Simulation summary

- Y3In3ZrSe8 [R-3m]: r2SCAN+rVV10 gap slope with pressure -183 meV/GPa, calculated gap slope with log volume 6.68 eV, calculated least direct gap slope with log volume 6.68 eV, hydrostatic bulk modulus 36.5 GPa
- Bi₄CaIn₃ [#12]: r2SCAN+rVV10 band centre from the Fermi level (filled shells, Bi 6p) -2.67 eV
- Fe₃Pd₃Pt₂ [#65]: r²SCAN (remark: metallic, and in good metals electrons carry most of the heat) bulk over shear modulus 2.60, longitudinal sound speed 4.84 km/s, transverse sound speed 2.44 km/s, mean sound speed 2.74 km/s, Debye temperature 337 K, minimum lattice thermal conductivity 0.92 W/(m K)
- BiO₄Ta [#52]: r²SCAN bulk over shear modulus 2.15, longitudinal sound speed 4.33 km/s, transverse sound speed 2.32 km/s, mean sound speed 2.59 km/s, Debye temperature 321 K, minimum lattice thermal conductivity 0.86 W/(m K)
- MnPO4 [Pnma]: r2SCAN+U site moments (Mn) 3.31 μB
- TlHg2PdF8 [P-1]: r²SCAN net moment 0.00 μB per atom
- F₇RhTl₃ [#1]: r2SCAN+rVV10 energy of formation -1.91 eV per atom
- P₇Ru₁₂Zn₂ [#174]: r²SCAN nearest neighbours (Ru–P) 2.20 Å, nearest neighbours (Ru–Zn) 2.77 Å
- CFe₃Ga [#166]: r²SCAN log moment slope with log volume 1.16, hydrostatic bulk modulus 155 GPa
- Hf₂Sc₅Zr₅ [#2]: r²SCAN states at the Fermi level 1.14 per eV per atom
- ordered Ti₂Sn₀.₅Si₀.₅C [#187]: r²SCAN mean Bader basin volume (Ti) 9.5 Å³, mean Bader basin volume (Sn) 25.2 Å³, mean Bader basin volume (Si) 21.2 Å³, mean Bader basin volume (C) 13.3 Å³
- BiO₆PdSr₂ [#14]: r²SCAN wavelength (dip in reflectance) 670 nm, reflectance (dip in reflectance) 24 %
- MnPd₄Sb [#12]: r²SCAN quadrupole coupling size (Sb) 49.0 MHz, highest NQR line (Sb) 14.3 MHz
- Sc3ZrRh [C2/m]: r²SCAN electrons outside the atoms per formula unit 0.08
- ScAlIrO6 [P-31c]: r2SCAN shifted to the HSE06 gap refractive index at long wavelengths 2.76, electronic permittivity 7.60, refractive index at 589 nm 3.63, birefringence at long wavelengths 0.199, birefringence at 589 nm 0.726, onset of direct absorption at 1 per μm 1.79 eV
- Br₆H₈P₂V [#87]: r2SCAN+rVV10 mean Bader basin volume (V) 9.4 Å³, mean Bader basin volume (P) 8.5 Å³, mean Bader basin volume (H) 8.1 Å³, mean Bader basin volume (Br) 34.2 Å³
- MgRu₂Y₂ [#71]: r²SCAN energy of formation -0.26 eV per atom
- CoP₂W [#194]: r²SCAN absorption of a small sphere in water (400 to 700 nm) 12 μm²/μm³, absorption of a small sphere in water (700 to 1350 nm) 4.9 μm²/μm³
- Ca₇Sr₅ [#25]: r²SCAN shear modulus 6.8 GPa, Young's modulus 17.6 GPa, Poisson ratio 0.30, density 2.05 g/cm³, hydrostatic bulk modulus 14.6 GPa, universal anisotropy index 3.4
- BBr₆Y₄ [#15]: r2SCAN+rVV10 mean Bader charge (Y) 1.79 e, mean Bader charge (B) -2.57 e, mean Bader charge (Br) -0.76 e
- AgLa₂Mg [#123]: r²SCAN shear modulus 16.9 GPa, Young's modulus 44.6 GPa, Poisson ratio 0.32, density 5.76 g/cm³, hydrostatic bulk modulus 42.0 GPa, universal anisotropy index 2.9
- At₃V [#193]: r2SCAN+rVV10 net moment 0.50 μB per atom
- C13H16O3 [P21]: r2SCAN+rVV10 mean electron mass 4.50 electron masses
- AgAuF₂ [#166]: r²SCAN states at the Fermi level per eV per atom of its element (Ag 4d) 0.048, states at the Fermi level per eV per atom of its element (Au 5d) 0.34, states at the Fermi level per eV per atom of its element (F 2p) 0.055
- MgCr3(SO4)6 [P1]: r2SCAN+U energy of formation -1.75 eV per atom
- NiRuSb₂Zr₂ [#122]: r2SCAN + spin-orbit coupling r2SCAN gap with the coupling 0.63 eV
- Ag₅CuMg₆ [#65]: r²SCAN colour CIELAB (L*) 90, colour CIELAB (a*) -6, colour CIELAB (b*) -5, colour CIELAB (C*) 7
- NaLaSe4 [P4/nbm]: HSE06 calculated band gap 1.46 eV
- Sr2Ni4ZnGe3 [P-4m2]: r²SCAN absorption of a small sphere in water (400 to 700 nm) 28 μm²/μm³, absorption of a small sphere in water (700 to 1350 nm) 6.2 μm²/μm³
- K₂MgO₁₀P₂W [#92]: r²SCAN volume 14.2 Å³ per atom [measured: K2MgO10P2W (P1): volume = 14.05 Å³/atom (293 K, diffraction)]
- Ba₂IrO₆Pa [#225]: r²SCAN electron density of states mass 41 m_e, effective density of conduction states at 300 K 6.6e+21 per cm³, distance to the next conduction band 0.50 eV, hole mass 1.3 m_e, hole density of states mass 8.3 m_e, effective density of valence states at 300 K 6.1e+20 per cm³
- Fe₂NbSc [#123]: r²SCAN plasma frequency 3.61 eV, rms Fermi velocity 4.89 ×10⁵ m/s, resistivity times mean free path 19.1 ×10⁻¹⁶ Ω m², lowest plasma frequency 2.68 eV, highest plasma frequency 4.00 eV, resistivity times mean free path along best axis 15.8 ×10⁻¹⁶ Ω m²